Nb4Te3SSe4, sheet, +0.8% uniaxial strain along a shortest lattice vector / DFT-LDA / E(ε) − E(0) 0.240 meV atom⁻¹ / uniaxial membrane stress (negative in compression) 0.590 N/m
CdHgS2 (space group P-4m2), +6.75% shear strain between [110] and [001] / r²SCAN / lowest q = 0 optical phonon frequency ν_opt (minus sign if imaginary) 32.19 1/cm
IrCo7 (space group P-6m2), -1.5% biaxial strain in the (0001) plane / GGA-PBEsol / cell length a 2.492 angstrom / unit-cell edge length c 16.11 angstrom / calculated density 11.59 g/cm3 / mean nearest-neighbour distance 2.436 angstrom / shortest Ir–neighbor distance in the first coordination shell 2.492 angstrom / longest Ir bond length in the first coordination shell 2.600 angstrom
RuGe2 (space group Cmce) / MACE-MPA-0 (machine-learned potential) (remark: without LO-TO splitting) / highest phonon wavenumber at q = 0 (without LO–TO splitting) 236 1/cm
Zn2STe (space group P3m1) / GGA-PBEsol / bulk modulus B0 60 GPa
Nb2MoVO8 (space group Pm), -1% uniaxial strain along [100] / GGA-PBEsol / net magnetization 0.1 μB/atom
orthorhombic tridymite (SiO2) (space group C2221), +2% uniaxial strain along [010], other dimensions held / GGA-PBE / E(ε) − E(0) 1.199 meV atom⁻¹ / stress along the uniaxial loading direction (positive for tension) 1.554 GPa
Ge (space group Cmcm) / PET-OMat-S (machine-learned potential) / atomic volume 26 A^3/atom; vs measured: Ge (Fd-3m): volume = 22.63 Å³/atom (diffraction)
Na3RbF4 (space group Imma), Imma order with 50% unlike pairs / GGA-PBE / calculated density 2.834 g/cm3 / cell length a 7.239 angstrom / unit cell dimension b 10.23 angstrom / unit-cell edge length c 7.296 angstrom
NbW2Mo2 (space group Cm) / r²SCAN / shortest Nb–neighbor distance in the first coordination shell 2.762 angstrom / longest Nb bond length in the first coordination shell 2.783 angstrom
GaAlNP (space group Cm), -2% biaxial strain in the (010) plane / GGA-PBEsol / atomic volume 15 A^3/atom
GeSiO4 (space group C2), +1.6% biaxial strain in the (001) plane / GGA-PBE / atomic volume 16 A^3/atom
In5GaN6 (space group P31m), +3% uniaxial strain along [1-100], other dimensions held / DFT-LDA (remark: doubtful) / E(ε) − E(0) 9.099 meV atom⁻¹
rutile SnO2 (space group P42/mnm), -2% biaxial strain in the (110) plane / AM05 / atomic volume 12 A^3/atom; vs measured: unstrained SnO2 (P42/mnm): volume = 11.92 Å³/atom (diffraction)
double perovskite Cs2AgInBr6 / HSE03 / calculated E_gap 1.0 eV; vs measured: optical gap = 2.36 eV (powder, diffuse reflectance)
BaCaF4 (space group R-3m), +0.75% biaxial strain in the (11-20) plane / GGA-PBE (remark: doubtful) / harmonic mean of the directional hole effective masses 3.667 m₀
Mg4IBr7 (space group Cm) / AM05 / CBM effective mass 0.28 m₀
L12 TiRh3 / GGA-PBEsol / atomic volume 14 A^3/atom; vs measured: volume = 13.96 Å³/atom (diffraction)
Sr2CuWO6 (space group Fm-3m), at 2 GPa / GGA-PBE / atomic volume 13 A^3/atom; vs measured: Sr2CuWO6 (I4/m) at ambient pressure: volume = 12.40 Å³/atom (diffraction)
2H delafossite CuGaO2 / DFT-LDA / static εr 10
Zn2SSe (space group P3m1) / GGA-PBEsol / calculated smallest valence-to-conduction band gap at the same k-point 1.399 eV
CuIn4 (space group I4/mmm), +3% uniaxial strain along [100] / RPBE / density of states N(E) averaged over approximately EF ± 0.2 eV 0.389 states/eV per atom
Mn2SeSO8 (space group Amm2) / r²SCAN / atomic volume 13 A^3/atom
CeNi2SiGe (space group I4mm) / TPSS / density of states N(E) averaged over approximately EF ± 0.2 eV 1.263 states/eV per atom
hcp Co (space group P63/mmc), +3.6% biaxial strain in the (0001) plane, other dimensions held / GGA-PBEsol / net magnetization 1.6 μB/atom; vs measured: unstrained Co (P63/mmc): saturation moment per atom = 1.71 μB
ZrSn3C4 (space group P-43m), +1.5% uniaxial strain along [001], other dimensions held / GGA-PBEsol / lowest q = 0 optical phonon frequency ν_opt (minus sign if imaginary) 125.3 1/cm / ⟨ε∞⟩ 11.28
CuCl2 (space group P4/mmm) / PBE+D3 / density of states N(E) averaged over approximately EF ± 0.2 eV 0.563 states/eV per atom / mean carrier speed at the Fermi energy 4.283 10⁵ m/s
Ba2SnTiO6 (space group Pmm2), at 3 GPa / HSE03 / calculated smallest valence-to-conduction band gap at the same k-point 3.761 eV
SnSi5 (space group P3m1) / GFN1-xTB (tight binding) / GH 35.10 GPa / VRH Young's modulus 91.30 GPa / C11 124.7 GPa / C12 52.11 GPa / C13 45.55 GPa / C33 151.9 GPa
C40 TaSi2 / GGA-PBEsol / atomic volume 14 A^3/atom; vs measured: volume = 14.47 Å³/atom (diffraction)
Hg2PF (space group R3m) / GGA-PBE / density of states N(E) averaged over approximately EF ± 0.2 eV 0.215 states/eV per atom
NaTl-type LiGa / GGA-PBE / heat of formation -0.3 eV atom⁻¹; vs measured: formation enthalpy = -69 kJ/mol (by direct reaction calorimetry)